DFT results

According to SevenNet-l3i5 (machine-learned potential), perovskite TiFeO₃ (remark: not the ground state) has a mean atomic volume of 10.4 Å3/atom. Experimentally, TiFeO3 (R-3) has a volume of 10.53 Å³/atom (diffraction).